First-principles data

crystal & space group & case & method & result & measured \\
\hline
fluorite-type LaH$_{2}$ & - & biaxially strained by +1% in the (001) plane, cell otherwise fixed & DFT (PBEsol) & DOS within ~0.2 eV of E$_{F}$ 0.324 states/eV per atom; mean Fermi velocity ⟨v$_{F}$⟩ 4.996 10⁵ m/s; Drude plasma energy ħω_p averaged over directions 3.877 eV; ω$_{p}$ (basal plane) 3.857 eV; ħω_p,c 3.918 eV; directionally averaged resistivity–mean free path product 17.06 10⁻¹⁶ Ω m² & LaH2 (Fm-3m): plasma energy 3.88 eV (film, ellipsometry) \\
AlCoCu$_{2}$ & P4mm & - & MACE-MPA-0 (machine-learned potential) & VRH shear modulus G 52.30 GPa; E$_{Hill}$ 140.8 GPa; elastic modulus C$_{11}$ 166.7 GPa; elastic modulus C$_{12}$ 147.3 GPa; elastic modulus C$_{13}$ 135.1 GPa; elastic modulus C$_{33}$ 207.4 GPa & - \\
TiTaGe$_{2}$ & P4/mmm & - & DFT (PBEsol) & bulk resistivity at room temperature 45 micro-ohm cm & - \\
Ga3NP2 & I-4m2 & +1.5% biaxial strain in the (001) plane & DFT (PBEsol) & lowest zone-center optical phonon frequency (negative if imaginary) 90.60 cm⁻¹; lattice thermal conductivity (κ$_{xx}$ + κ$_{yy}$ + κ$_{zz}$)/3 at 300 K 25.66 W/(m K); in-plane (⊥ c) lattice thermal conductivity at 300 K 27.98 W/(m K); orientation-averaged phonon thermal conductivity at 300 K for isotopically pure material 26.36 W/(m K) & - \\
ZnCSe3 & R-3c & - & DFT (PBEsol) & elastic modulus C$_{44}$ 13.93 GPa; Voigt-Reuss-Hill Poisson ratio ν$_{VRH}$ 0.344; longitudinal sound velocity v$_{l}$ (polycrystalline) 3.881 km/s; v$_{t}$ (polycrystal) 1.894 km/s; elastic-constant Debye temperature T$_{D}$ 234.0 K & - \\
zinc-blende ZnS & F$\bar{4}$3m & biaxial ε$_{∥}$ = +2.4%, (001) plane & DFT (PBE) & computed smallest valence-to-conduction band gap at the same k-point 1.824 eV & unstrained ZnS (zincblende, F-43m): band gap 3.54 eV (300 K, direct) \\
cubic CdTe & F$\bar{4}$3m & biaxial ε$_{∥}$ = +2.25%, (111) plane & HSE06 hybrid DFT & computed energy gap 1.2 eV & unstrained CdTe (cubic, F-43m): band gap 1.45 eV \\
LiBC & P6$_{3}$/mmc & +1% strain along [1$\bar{1}$00], no Poisson relaxation & CHGNet 0.3.0 (machine-learned potential) & strain-induced change in total energy 1.245 meV atom⁻¹; uniaxial tensile stress (negative in compression) 4.474 GPa & - \\